Calculated properties

We ran r²SCAN on SrZn3 [Pnma] and found that its average volume per atom is 22 Å³/atom.
When RaGdFe2O5 [P4/mmm] is calculated with r2SCAN+U, the average volume per atom is 13 Å³/atom.
When Mg5Ag6Ge [Immm] is calculated with r²SCAN, the average volume per atom is 18 Å³/atom.
We ran r²SCAN on Mg3Pd2Ga [P4/mmm] and found that its average volume per atom is 17 Å³/atom.
We ran r²SCAN on Hf2Pd2Ag2InAl [P-4m2] and found that its average volume per atom is 18 Å³/atom.
We ran r2SCAN+rVV10 on La4Se5S [Immm] and found that its average volume per atom is 31 Å³/atom.
We ran r²SCAN on ScHfPtCu [F-43m] and found that its average volume per atom is 17 Å³/atom.
When HfNi2P2 [P-3m1] is calculated with r²SCAN, the average volume per atom is 14 Å³/atom.
We ran r2SCAN+rVV10 on Rb4KTl3Br8 [R-3m] and found that its average volume per atom is 38 Å³/atom.
We ran r²SCAN on VFeNiRh [Pmmm] and found that its average volume per atom is 12 Å³/atom.
We ran r2SCAN+rVV10 on Cs2CdTe2 [Ibam] and found that its average volume per atom is 45 Å³/atom.
We ran r²SCAN on Sc2Pt2In [Immm] and found that its average volume per atom is 19 Å³/atom.
When CuBeF5 [C2/c] is calculated with r²SCAN, the average volume per atom is 11 Å³/atom.
We ran r²SCAN on InPO4 [I-4] and found that its average volume per atom is 17 Å³/atom. When InPO4 (Cmcm) is measured, the volume is 11.75 Å³/atom (diffraction).
When C11H12N4O8Zn2 [P-1] is calculated with r2SCAN+rVV10, the average volume per atom is 9 Å³/atom.
We ran r2SCAN+rVV10 on La8Ir3PTe4 [R-3m] and found that its average volume per atom is 30 Å³/atom.